RPBE run on Au₆Cu₅ in Immm, no. 71 (remark: on (123)) finished: EDL capacitance calculated with the RPBE functional = 15.8 μF/cm², E_pzc from RPBE = 0.05 V
r2SCAN run on MgGa2SnN4 in I-4, elements: metals finished: E_form of the lowest-energy stoichiometric antisite pair = 0.35 eV
r2SCAN run on Al₄Co₅Fe in P4/mmm, no. 123 finished: E_f = -0.46 eV/atom
HSE06+D3 run on LiNaTe in Pnma, no. 62 finished: volume = 22.0 A^3/atom [experimental value: volume 25.07 Å³/atom (diffraction)]
r2SCAN+rVV10 run on Ag₂GeS₂Te in Cmc2₁, no. 36 finished: volume = 24.8 A^3/atom
r2SCAN run on Fe3Co4Si in P4/mmm finished: total magnetic moment per atom = 1.96 Bohr magnetons per atom
HSE06 run on Ba₃Dy₄O₉ in R32, no. 155 (remark: 4f levels left out) finished: computed minimum direct band gap = 4.71 eV
HSE06 run on orthorhombic CaHfO₃ finished: E_f = -3.46 eV/atom [experimental value: formation enthalpy -3.755 eV/atom (298 K)]
HSE06 run on Hg₃Mo₂O₉ in P2₁/m, no. 11 finished: ε(0) = 6.9
r2SCAN+U run on Fe₂GeO₅ in P-1, no. 2 finished: largest atom-resolved magnetic moment = 4.00 μB, saturation magnetisation μ_0M_s = 0.00 T, FM stabilisation energy against the most favourable competing order = -48 meV per magnetic atom
r2SCAN+rVV10 run on GaSr₂ in C2/m, no. 12 finished: shear modulus G = 13 GPa, elastic modulus (E) = 31 GPa
r2SCAN+rVV10 run on As2Se2S in C2/m, (100) surface finished: specific surface energy = 0.19 J/m^2
r2SCAN run on HoAlO3 in Pnma (remark: 4f moments left out) finished: total magnetic moment per atom = 0.00 Bohr magnetons per atom
r2SCAN run on MgZr4N5 in I4/m, (001) surface (remark: on (001), with the saddle 0.05 eV below the gas) finished: r2SCAN NH₃(g) dissociative chemisorption barrier = 0.00 eV
r2SCAN run on perrierite-type O₂₂Si₄Sr₄Ti₅(31-1) surface in C2/m, no. 12 finished: specific surface energy = 1.20 J/m^2
r2SCAN run on Ni₂Pt₃Sr in P6/mmm, no. 191 finished: volume = 16.9 A^3/atom
the study of doping limits (r2SCAN, against HSE06's band edges) run on CsS₄SiTm in P2₁2₁2₁, no. 19 finished: n-type pinning energy below the CBM = 0.87 eV, p-type Fermi-level pinning energy above the valence-band maximum = 0.05 eV
r2SCAN+rVV10, without spin-orbit coupling, over all directions run on Cu₂MgSiTe₄ in I-42m, no. 121 finished: electron band mass = 0.39 m_e
r2SCAN+rVV10 run on BaS₃Te(110) surface in Pnma, no. 62 finished: specific surface energy = 0.41 J/m^2
r2SCAN run on TbNiBi in F-43m, neutral Ni vacancy (remark: 4f moments left out) finished: vacancy-induced change in total magnetic moment = 0.00 μB
HSE06 run on Sn24O47 in Amm2, no spin finished: computed electronic band gap = 1.75 eV
HSE06 with spin-orbit coupling where it matters, at 300 K run on Y2Se3 in Fddd finished: m*_DOS,h (HSE06) = 1.01 m_e
r2SCAN run on GeMn₂(11-20) surface in P6₃/mmc, no. 194 finished: specific surface energy = 1.09 J/m^2
r2SCAN+rVV10 run on AlAs₃Ca₃(100) surface in Pnma, no. 62 finished: specific surface energy = 0.67 J/m^2
r2SCAN run on AgAlSe₄Si in I-4, no. 82 finished: computed electronic band gap = 2.54 eV
r2SCAN run on IrO₆ScSr₂ in C2/m, no. 12 finished: largest atom-resolved magnetic moment = 0.84 μB, saturation magnetisation μ_0M_s = 0.18 T, modulus of the electron spin polarization P(E_F) = 100 %, FM stabilisation energy against the most favourable competing order = 27 meV per magnetic atom
r2SCAN+rVV10 run on Nb₆Se₈Tl in P-3, no. 147 finished: total magnetic moment per atom = 0.00 Bohr magnetons per atom
r2SCAN run on Co₁₃Ni₁₆ in I-43m, no. 217 finished: computed electronic band gap = 0.00 eV
HSE06 with spin-orbit coupling run on Bi₃S₆Sc in R-3, no. 148 finished: difference between the direct and fundamental band gaps (HSE06+SOC) = 0.02 eV, SOC-induced band gap narrowing (HSE06) = 0.56 eV
r2SCAN run on La₃Pd₄ in R-3, no. 148 finished: bulk modulus = 77 GPa
r2SCAN+U run on alpha-quartz O₂Si, neutral vacant O site (Va_O), O-rich finished: defect formation enthalpy ΔH_f = 5.85 eV
HSE06 run on SmInO3 in Pnma (remark: 4f levels left out) finished: computed electronic band gap = 4.27 eV [experimental value: optical gap 4.12 eV (powder, diffuse reflectance)]